Simulation summary

Ir2SmP2 (space group P3_121) by DFT (r2SCAN) (remark: 4f moments left out) => net magnetic moment 0.00 μB/atom
Os7Zr6Si5 (space group P-62m) by DFT-PBE => volume 16.4 Å³/atom
Cu2YNaO4 (space group P4/mmm) by r²SCAN+rVV10 => shear modulus 59 GPa
Be2IrRu2La (space group Cmmm) by DFT (r2SCAN) => formation energy -0.34 eV/atom
Co2FrF7 (space group P4/mmm) by r²SCAN+U => density 5.06 g/cm³, energy above competing phases 19 meV/atom
KCu2VSe4 (space group Ama2) by hybrid DFT (HSE06) => calculated band gap 1.71 eV
RuFeO3F2 (space group Amm2) by DFT (r2SCAN) => volume 12.9 Å³/atom
monoclinic WZnO4 by DFT (r2SCAN) => formation energy -2.14 eV/atom; vs experiment: formation enthalpy -1231 kJ/mol (298 K, Kubaschewski's thermochemical tables)
chalcopyrite CdSiAs2, gap: HSE06, wavelength: 589, thickness: 500 by r²SCAN+rVV10 with independent particles and HSE06's gap, where absorption reaches 1 per μm => photon energy at which absorption reaches 1 per μm 1.77 eV
enargite-type Cu3PS4 by r²SCAN+rVV10 => density 4.29 g/cm³, energy above competing phases -70 meV/atom, cohesive energy 3.91 eV/atom
Ti5Sn2S12 (space group P2/m) by hybrid DFT (HSE06) => calculated band gap 0.83 eV
BiAgK2 (space group Cmcm) by DFT (r2SCAN) => formation energy -0.42 eV/atom